DFT results

tetragonal indium monobismuthide [P4/nmm, tetragonal], (100) face, 9.9 Å thick film / WC / vacuum work function 4.04 eV
tetragonal GeSi5 [I-4m2, tetragonal], silicon-site phosphorus (P_Si) (site 1 of 3), on 1 of 25 sublattice sites / SevenNet-0 (machine-learned potential) / energy of substitution -0.12 eV
wurtzite gallium mononitride / GGA-PBE / low-frequency dielectric constant 11.0 [expt.: static permittivity = 9 (300 K)]
monoclinic Cd2As3I [C2/c, monoclinic] / revPBE / calculated E_gap 0.87 eV
tetragonal HfTiZr2O8 [I-42m, tetragonal], hafnium-site vanadium, on 1 of 5 sublattice sites / r2SCAN+D3(BJ) / total magnetic moment per cell 1 Bohr magnetons / highest spin magnetic moment among all atomic sites 0.927 Bohr magnetons
trigonal CdHgTe2 [P3m1, trigonal], (11-20) face, 6.9 Å thick film / GGA-PBEsol / E_vac − E_CBM 3.87 eV
orthorhombic Mo2CSi [Pmn21, orthorhombic], (100) face, 8.9 Å thick film / r²SCAN / vacuum work function 4.44 eV
Si2SnGe [P4/mmm], (110) surface, 10.9 Å film / r²SCAN / vacuum work function 4.56 eV
trigonal zirconium(IV) telluride [P-3m1, trigonal], neutral zirconium interstitial (Zr_i), biaxial ε∥ = -0.75% on (0001), 27 atoms/cell / PBE+D3(BJ) / DOS near EF (about ±0.4 eV) 0.416 states/eV per atom
orthorhombic stannous sulfide [Pnma, orthorhombic], (010) face, 4.0 Å thick film / HSE / calculated E_gap 1.83 eV [expt.: bulk SnS (alpha-SnS, orthorhombic Pnma): band gap = 1.05 eV]
BiSb3Se3Te3, neutral Se-on-Sb antisite (next to 1 Se and 5 Te) in a sheet, 20-atom cell, from the pure elements / PBEsol+D3(BJ) (remark: doubtful: it includes the strain energy of another functional's geometry) / defect formation enthalpy ΔHf 1.28 eV
monoclinic Hf3Zr2 [C2/m, monoclinic] / GGA-PBE / shortest nearest-neighbor distance 3.136 Å
Zr2Sn2S5Se3, two-dimensional structure / GGA-PBEsol / calculated E_gap 0.00 eV
Mn3Sn [P63/mmc] / RPBE (remark: doubtful) / DOS near EF (about ±0.2 eV) 0.814 states/eV per atom / spin polarization near EF 1.78 %
orthorhombic Ni5CuAl6 [Cmmm, orthorhombic] / GGA-PBEsol / cell volume per atom 11.9 Å³/atom
trigonal Ge5Si3 [P3m1, trigonal], neutral germanium vacancy (V_Ge) (site 3 of 5), 32-atom host supercell, Ge-rich regime / GGA-PBE (remark: doubtful: it includes the strain energy of another functional's geometry) / defect formation enthalpy ΔHf 1.83 eV
tetragonal iron hemiboride [I4/mcm, tetragonal] / revPBE / DOS near EF (about ±0.2 eV) 0.802 states/eV per atom / spin polarization near EF -14.11 % / highest spin magnetic moment among all atomic sites 1.705 Bohr magnetons [expt.: ordered moment = 1.9 μB (tetragonal CuAl2-type, for Fe)]
orthorhombic HgZn2SeTe2 [Imm2, orthorhombic], (100) face, 6.4 Å thick film / GGA-PBEsol / surface energy per unit area 0.29 J/m2
Sb2S3 [R-3m] / PBE+D3(BJ) / formation energy from the elements -0.34 eV per atom [expt.: Sb2S3 (Pnma): formation enthalpy = -36 kcal/mol (298 K)]
4H-SiC [P63mc], neutral C-on-Si antisite (site 2 of 2), under -0.75% of biaxial strain in the (0001) plane, 32-atom cell, C-rich / GGA-PBE / defect formation enthalpy ΔHf 3.09 eV
tellurium-I, (10-11) face, 14.8 Å thick film / HSE / calculated E_gap 0.00 eV [expt.: Te (P3121): band gap = 0.34 eV (at 10 K, by optical absorption, on a single crystal)]
monoclinic BiSbSeTe2 [P21/m, monoclinic] / r2SCAN+D3(BJ) / directionally averaged hole effective mass (harmonic mean) 0.140 m₀
trigonal InGaAs2 [P3m1, trigonal], (11-20) face, 8.3 Å thick film / GGA-PBEsol / calculated smallest valence-to-conduction band gap at the same k-point 1.230 eV [expt.: bulk Ga0.5In0.5As (alloy, F-43m): band gap = 0.81 eV]
Bi6Te5SSe3, two-dimensional structure / GGA-PBE (remark: doubtful) / E_vac − E_CBM 4.98 eV